{"formula": "NaCuZrS3", "sg": "Cmcm", "xc": "r2SCAN meta-GGA", "theoretical min. direct gap [eV]": 0.81, "experiment": "band gap 1.4 eV (powder, diffuse reflectance)"}
{"formula": "TeSe2", "sg": "P-3m1", "xc": "r²SCAN+rVV10", "theoretical min. direct gap [eV]": 0.15, "theoretical band-gap energy (incl. SOC) [eV]": 0.00}
{"formula": "CaNb2O6", "sg": "P-31m", "xc": "r2SCAN meta-GGA", "theoretical min. direct gap [eV]": 4.09}
{"formula": "CaMo2O4", "sg": "Pmmn", "xc": "r²SCAN+U", "theoretical min. direct gap [eV]": 3.33}